Calculated properties

PET-OMat-S (machine-learned potential) predicts that LuNiF5 (C2/c) (remark: without LO-TO splitting) has a highest Γ-point phonon frequency of 561 1/cm.
r2SCAN gives Ti2Ru4Ni2Al3Si (I4mm) (-3% biaxial strain in the (001) plane) a lattice strain perpendicular to the (001) planes of 2.071 %.
HSE06+D3 predicts that C18H4F4N4Se4 (P-1) has a theoretical bandgap energy of 2.14 eV.
LDA gives TiNiCu2 (F-43m) (remark: doubtful: it includes the strain energy of another functional's geometry) an E_form of -0.17 eV/atom.
LDA (VWN) gives ZrPdGe (P63mc) (remark: doubtful: it includes the strain energy of another functional's geometry) an energy per atom referenced to the Pnma structure of 96.64 meV per atom.
vdW-DF2 gives MnFe3PtNi3 (Imm2) (-0.5% equibiaxial strain in (001)) a net spin moment of 1.57 μB per atom.
BEEF-vdW predicts that La2Ir3InSi4 (P-4m2) (P = 1.5 GPa) has an average volume per atom of 18.8 Å³/atom.
PBEsol gives PuIn2 (Fd-3m) a net spin moment of 1.96 μB per atom.
PBEsol predicts that Co3Ni (Pmmn) has a net spin moment of 1.38 μB per atom.
PBEsol predicts that TaRu2Al5 (I4/mmm) (P = 6 GPa) has an average volume per atom of 14.2 Å³/atom.
HLE17 gives FeCuSb2O6 (R3) (in the FeCuBi2O6 lattice) a maximum local spin moment of 3.884 Bohr magnetons.
r2SCAN predicts that Mg2NiGaO6 (R3) (+0.5% equibiaxial strain in (0001)) has a density of states N(E) averaged over approximately E_F ± 0.2 eV of 0.487 states/eV per atom, a spin polarization near E_F of -96.35 %, a maximum local spin moment of 0.170 Bohr magnetons, a strain energy E_s of 0.364 meV per atom and a mean in-plane normal stress in the tension-positive convention of 1.660 GPa.
vdW-DF-C09 gives MnFeCoNi (Pmmm) (P = 3 GPa) a theoretical bandgap energy of 0.00 eV.
r2SCAN gives Cd2Mg4Se3Te3 (P3m1) a C33 of 73.60 GPa, a C44 of 12.89 GPa, a Poisson's ratio from the Hill-averaged bulk and shear moduli of 0.344, a polycrystalline longitudinal sound velocity of 3.864 km s⁻¹, an isotropic aggregate V_S of 1.883 km s⁻¹ and a θ_D^el of 201.6 K.
r2SCAN+D3(BJ) predicts that C42H24N16S2 (P-1) has an average volume per atom of 11.1 Å³/atom.
In experiments on unstrained NbB (B_f, Cmcm), the band gap is 0 eV (a metal, no gap). rSCAN predicts that CrB-type NbB (Cmcm) (+2.25% equibiaxial strain in (001)) has a theoretical bandgap energy of 0.00 eV.
r2SCAN+rVV10 gives SnWSe4 (P2/m) a density of states N(E) averaged over approximately E_F ± 0.2 eV of 0.323 states/eV per atom.
LDA predicts that CdAlSbTe (R3m) has a bulk modulus B of 53 GPa.
r2SCAN predicts that NiAg2Sn3 (P3m1) has a calculated density of 8.265 g cm⁻³, a mean nearest-neighbor separation of 2.766 Å, a lattice parameter a of 3.350 Å, a cell parameter along the c axis of 13.04 Å and a mean distance between the Sn site and its first-shell neighbors of 3.144 Å.
r2SCAN predicts that CrSnO2 (P63/mmc) (spins up-down-up-down) has a net spin moment of 0.00 μB per atom.
LDA predicts that AuGaSTe (R3m) (in the InGaSTe lattice) has a density of states N(E) averaged over approximately E_F ± 0.2 eV of 0.474 states/eV per atom and a Fermi-surface average of v_F of 4.559 10⁵ m/s.
LDA+U predicts that UCu2As2 (P-3m1) has a net spin moment of 0.40 μB per atom.
PBEsol gives ordered In0.25Al0.75P (Amm2) (+2% equibiaxial strain in (100)) (remark: doubtful) a static dielectric constant of 11.5.
Experimentally, GeSe (Pnma) has a volume of 22.91 Å³/atom (diffraction). r2SCAN+rVV10 gives α-GeSe (Pnma) an average volume per atom of 23.7 Å³/atom.